Simulation summary

SevenNet-0 (machine-learned potential) predicts that β-Fe2O3 has an average volume per atom of 10.9 Å3/atom. Experiment gives Fe2O3 (R-3c) a volume of 10.04 Å³/atom (diffraction).
GGA-PBEsol gives Ti2WMoC4 (C2/m) an average volume per atom of 10.0 Å3/atom.
r2SCAN+D3(BJ) gives CaAt2 (P-3m1) an average volume per atom of 43.6 Å3/atom.
GGA-PBEsol gives Ti2Ta2Ru2Co3Ni3 (Cm, no. 8) an average volume per atom of 12.8 Å3/atom.
rVV10 gives SbI3 (P-31m, no. 162) an average volume per atom of 41.5 Å3/atom. Experimentally, SbI3 (R-3) has a volume of 42.20 Å³/atom (diffraction).
GGA-PBEsol predicts that Fe3CoAl4 (P4/mmm) (at 8 GPa) has an average volume per atom of 11.0 Å3/atom.
r²SCAN predicts that Ba2ZnBi2 (Ibam, no. 72) has an average volume per atom of 38.0 Å3/atom. Experimentally, Ba2ZnBi2 (Ibam) has a volume of 36.96 Å³/atom (200 K, diffraction).
GGA-PBEsol predicts that CdSnZn2Te4 (I-4, no. 82) (biaxially strained by +1.5% in the (001) plane) has an average volume per atom of 33.3 Å3/atom.
mBEEF predicts that Hf2Cu2GeSiAs2 (P-4m2) has an average volume per atom of 15.7 Å3/atom.
PET-OMat-S (machine-learned potential) predicts that RuAg6Pd2 (Immm, no. 71) has an average volume per atom of 16.8 Å3/atom.
revPBE0 predicts that BaSb (P6_3/mmc, no. 194) has an average volume per atom of 43.1 Å3/atom.
PET-OMat-S (machine-learned potential) gives Zr3B4 (Immm, no. 71) an average volume per atom of 12.2 Å3/atom.
SG4 predicts that VWB4 (Pmma, no. 51) has an average volume per atom of 8.2 Å3/atom.
MACE-MPA-0 (machine-learned potential) gives YGa3 (I4/mmm, no. 139) an average volume per atom of 19.8 Å3/atom.
HSE06+D3 gives SiSe2 (P21/c) an average volume per atom of 28.5 Å3/atom. When SiSe2 (Ibam) is measured, the volume is 28.25 Å³/atom (diffraction).
MACE-MPA-0 (machine-learned potential) predicts that Ni7AgIn4 (Imm2) has an average volume per atom of 14.8 Å3/atom.
r²SCAN gives La2C2As4ClF (Pm, no. 6) (under 2 GPa) (remark: doubtful: the cell's symmetry or starting geometry may have kept it from a lower structure) an average volume per atom of 20.4 Å3/atom.
PET-MAD-S 1.6 (machine-learned potential) gives orthorhombic Ni2Si an average volume per atom of 10.6 Å3/atom. Experimentally, it has a volume of 10.92 Å³/atom (diffraction).
r²SCAN predicts that wurtzite InP (P6_3mc, no. 186) (biaxially strained by -2.4% in the (10-10) plane) has an average volume per atom of 25.0 Å3/atom. As measured, unstrained InP (F-43m) has a volume of 25.03 Å³/atom (diffraction).
r²SCAN predicts that Ga7As6Sb (R3m) has an average volume per atom of 23.6 Å3/atom.
r2SCAN+rVV10 gives ordered Cd0.5Mg0.5Se (Pmmn, no. 59) an average volume per atom of 26.7 Å3/atom.
DFT-LDA predicts that TiZrCN (R3m, no. 160) has an average volume per atom of 10.8 Å3/atom.
GGA-PBEsol gives Sc4CuAuAg6 (I4mm, no. 107) an average volume per atom of 17.6 Å3/atom.
PET-OMAD-S+D3(BJ) (machine-learned potential) gives Hf2SnSSe5 (P3m1, no. 156) (biaxially strained by -2% in the (0001) plane) an average volume per atom of 22.0 Å3/atom.
r2SCAN+D3(BJ) gives C22H4F8O2 (P-1) an average volume per atom of 10.5 Å3/atom. When C22H4F8O2 (P-1) is measured, the volume is 11.08 Å³/atom (296 K, diffraction).
PET-MAD-S 1.6 (machine-learned potential) gives SrPd2In (Pmma, no. 51) (biaxially strained by -1% in the (001) plane) an average volume per atom of 22.5 Å3/atom.
PET-OMAD-S (machine-learned potential) predicts that WTiSn2Se8 (C2/m, no. 12) has an average volume per atom of 24.5 Å3/atom.
r²SCAN predicts that Ti3WN6 (Cmc2_1, no. 36) has an average volume per atom of 11.0 Å3/atom.
optPBE-vdW gives ordered Zr0.5Ti0.5Pt5P (I4/mmm, no. 139) an average volume per atom of 16.1 Å3/atom.
PET-OMat-S (machine-learned potential) predicts that FeSn8 (P-62m, no. 189) has an average volume per atom of 25.4 Å3/atom.
r2SCAN+D3(BJ)-ATM predicts that Ti4C3O (R-3m, no. 166) has an average volume per atom of 10.0 Å3/atom.
OFR2 gives Mo3Cr2 (P4/mmm, no. 123) an average volume per atom of 13.8 Å3/atom.